crystal; symmetry; system; functional; remark; highest zone-center phonon [cm-1]; measured
Ta5Cu; C2/m; -; PBEsol; without LO-TO splitting; 219; -
Y2MnNi4As3; P-4m2; -; PBEsol; without LO-TO splitting; 295; -
FeNiAg2; P4mm; -; PET-OMat-S (machine-learned potential); without LO-TO splitting; 232; -
magnesium orthogermanate; Cmc2_1; -; rigid-ion Morse (force field); without LO-TO splitting; 829; Mg2GeO4 (Fd-3m): highest zone-centre phonon = 777 cm⁻¹ (powder, Raman)
Hf2ZrVN4; Pmmm; -; PBEsol; without LO-TO splitting; 587; -
Sr2PtPd3Ga4; P-4m2; -; PET-OMat-S (machine-learned potential); without LO-TO splitting; 194; -
Sr2Ca3Pt2; C2/m; -; PET-OMat-S (machine-learned potential); without LO-TO splitting; 205; -
RuPd2NiSi4; Pm; -; MACE-MPA-0 (machine-learned potential); without LO-TO splitting; 351; -
TaAg5; P4/mmm; -; EAM (force field); without LO-TO splitting; 165; -
Ba3MgTa2S9; P-3m1; -; MACE-MPA-0 (machine-learned potential); without LO-TO splitting; 417; -
ordered MoS0.5Se1.5; P3m1; +3% (0001) biaxial strain; r2SCAN+D3(BJ); without LO-TO splitting; 424; -
Ga3B3As4P2; P3m1; -; SevenNet-l3i5 (machine-learned potential); without LO-TO splitting; 708; -